First-principles data

When Co1 Ga1 Na2 O4 (C2/m) is calculated with PBEsol, the bulk modulus is 137 GPa.

In experiments on Ti (P6/mmm), the bulk modulus is 111 GPa (polycrystal, resonant ultrasound). We ran SevenNet-l3i5 (machine-learned potential) on omega-titanium and found that its bulk modulus is 93 GPa.

As measured, AlN (wurtzite, P63mc) has a bulk modulus of 220 GPa. When AlN (P63/mmc) is calculated with PBE+D3, the bulk modulus is 248 GPa.

We ran r2SCAN on Ag2 Mg1 Sc1 (Fm-3m) and found that its bulk modulus is 80 GPa.

When beta-anhydrous magnesium chloride is calculated with PBE+D3(BJ), the bulk modulus is 22 GPa.

We ran MACE-MPA-0 (machine-learned potential) on Ca1 O2 S1 Ti1 (P4/mmm) and found that its bulk modulus is 125 GPa.

We ran EAM (force field) on Ag1 Cu2 Ni1 (P4/mmm) and found that its bulk modulus is 112 GPa.

We ran PBE on CuAu-ordered In0.5Ga0.5P and found that its bulk modulus is 67 GPa.

When Ga1 In3 Se2 Te2 (P3m1) is calculated with PET-OMAD-S+D3(BJ) (machine-learned potential), the bulk modulus is 33 GPa.

We ran PBE on Cl3 P1 Sc2 (P4/mmm) and found that its bulk modulus is 61 GPa.

We ran PET-OMAD-S (machine-learned potential) on C4 Ge2 Si3 Sn3 (Cm) and found that its bulk modulus is 117 GPa.

We ran PET-MAD-S 1.6 (machine-learned potential) on Al2 B1 Ga1 Sb4 (P3m1) and found that its bulk modulus is 57 GPa.

We ran PET-OMat-S (machine-learned potential) on IrCo2Ni (Pmm2) and found that its bulk modulus is 188 GPa.

When Ba1 Ca1 O6 Ti2 (Cmcm) is calculated with MACE-MPA-0 (machine-learned potential), the bulk modulus is 172 GPa.

We ran PBE on Al2 Ga3 In1 N6 (Cm) and found that its bulk modulus is 168 GPa.

When ordered Sn0.125Si0.875 (Pmm2) (cell parameters taken from GeSi7) is calculated with SevenNet-l3i5 (machine-learned potential), the bulk modulus is 96 GPa.